Calculated properties

Compound; Symmetry; System; observed; Method; Remark; Result
CdHg4Se5; Imm2; -; -; SevenNet-l3i5 (machine-learned potential); -; atomic volume 30.7 Å³ per atom
ordered Ge0.2Si0.8C; I-4m2; -; -; GFN1-xTB (tight binding); -; atomic volume 11.5 Å³ per atom
ScZn3; P63/mmc; -; -; PET-MAD-S 1.6 (machine-learned potential); -; atomic volume 16.1 Å³ per atom
barium lead titanium oxide (BaPbTi2O6); P4/mmm; -; -; WC; doubtful; electron effective mass m* 0.61 m_0
Ti2Pt2GeSi; P-4m2; +0.75% (001) biaxial strain; -; GGA-PBEsol; doubtful; "average high-frequency dielectric constant 18.67; orientationally averaged refractive index in the long-wavelength limit 4.320"
intermetallic V2Al5; P4/mbm; +0.5% (001) biaxial strain; -; LAK; -; DOS near E_F (about ±0.4 eV) 0.514 states/eV per atom
ordered Bi2Te1.5Se1.5; -; sheet; -; GGA-PBE; -; IP 5.63 eV
indium gallium aluminum nitride (In4GaAlN6); Cm; under uniaxial strain of -1% in the [001] direction; -; revPBE; -; atomic volume 14.7 Å³ per atom
AgAlSSe; R3m; -; -; LAK; -; electron effective mass m* 0.18 m_0
GeSi4C4Sn; Imm2; +2% (001) biaxial strain; -; GFN1-xTB (tight binding); -; atomic volume 13.5 Å³ per atom
hexagonal LiI; -; -; LiI (Fm-3m): volume = 27.00 Å³/atom (diffraction); GGA-PBE; -; atomic volume 33.5 Å³ per atom
copper aluminum telluride (CuAlTe2); I-42d; -; density = 5.5 g/cm³ (chalcopyrite), a = 5.976, c = 11.8 Å (chalcopyrite, 298 K); GGA-PBE; -; "density ρ 5.120 g/cm^3; average nearest-neighbour interatomic distance 2.616 Å; lattice parameter a 6.089 Å; c 12.10 Å; mean Te-site bond distance (CN = 4) 2.631 Å"
bismuth aluminum oxide (BiAlO3); R3m; -; -; GGA-PBE; -; m_h* (harmonic average over directions) 1.410 m_0
EuGe2-type CaSi2; P-3m1; -1.5% biaxial strain in the (11-20) plane; -; GGA-PBEsol; -; relative change in the (11-20) interplanar spacing 0.987 %
CdMn3Se4; P3m1; +2.4% biaxial strain in the (0001) plane; -; GGA-PBE; -; atomic volume 27.5 Å³ per atom
tantalum niobium vanadium oxide (Ta2NbVO10); Pm; under uniaxial strain of +0.75% in the [001] direction; -; SevenNet-l3i5 (machine-learned potential); -; atomic volume 13.9 Å³ per atom
sodium lithium iron fluoride (NaLiFe2F6); Amm2; under uniaxial strain of -0.5% in the [100] direction; -; SevenNet-l3i5 (machine-learned potential); doubtful: it relaxed to a cell whose proportions differ from the given one's by over 8%; atomic volume 11.9 Å³ per atom
tungsten selenide (WSe2); -; sheet; -; r²SCAN; -; lowest zone-center optical phonon frequency (negative if imaginary) 173.4 1/cm
Hg2Zn2S3Se; P3m1; -; -; Stillinger-Weber (force field); -; lowest zone-center optical phonon frequency (negative if imaginary) 40.84 1/cm
barium zirconium titanium oxide (Ba2ZrTiO6); Fm-3m; under uniaxial strain of +0.5% in the [110] direction; unstrained Ba2ZrTiO6 (alloy, Pm-3m): band gap = 3.3 eV (diffuse reflectance); PBE0+D3(BJ); -; calculated bandgap energy 4.64 eV
InScO3; P3m1; on the lattice of LuScO3; -; HSE06; -; calculated bandgap energy 3.45 eV
Mo6Al7; R-3m; -0.8% uniaxial strain along [11-20]; -; SevenNet-0 (machine-learned potential); -; atomic volume 15.2 Å³ per atom
BaSr3VO6; R-3c; -; -; r²SCAN; -; largest local magnetic moment (spin contribution) 0.950 μB
ordered Sb1.5As3.5Ga2; R3m; -; -; PET-MAD-S 1.6 (machine-learned potential); doubtful: the cells may differ in a second way, such as a distortion that only some of them made, so their differences needn't come from the stated change; heat of formation -0.17 eV/atom
Li4TeSeO8; Amm2; +3% (001) biaxial strain; -; MACE-MPA-0+D3(BJ) (machine-learned potential); -; atomic volume 11.8 Å³ per atom
tantalum tin molybdenum selenide (TaSnMo2Se8); P-6m2; -; -; r²SCAN; -; DOS near E_F (about ±0.4 eV) 0.346 states/eV per atom
intermetallic AlCu; P-6m2; in the unit cell of CoCu; -; GGA-PBE; -; "DOS near E_F (about ±0.2 eV) 0.230 states/eV per atom; ⟨v_F⟩ 9.364 10⁵ m/s"
CaPbHf2O6; P4/mmm; -; -; SevenNet-0 (machine-learned potential); -; lowest zone-center optical phonon frequency (negative if imaginary) -140.6 1/cm
SnGe6C; Pm; -; -; GGA-PBE; -; DOS near E_F (about ±0.2 eV) 0.195 states/eV per atom
ordered Ge0.375Si0.625; Amm2; +3% (001) biaxial strain; -; GFN1-xTB (tight binding); doubtful: the gap is so narrow that the bands may be crossed or inverted; calculated bandgap energy 0.10 eV
zirconium nitride (ZrN); P63/mmc; -; ZrN (Fm-3m): formation enthalpy = -87 kcal/mol (298 K); GGA-PBEsol; -; heat of formation -1.93 eV/atom
platinum beryllium silicide (Pt2BeSi); Fm-3m; -; -; SevenNet-0 (machine-learned potential); -; atomic volume 13.0 Å³ per atom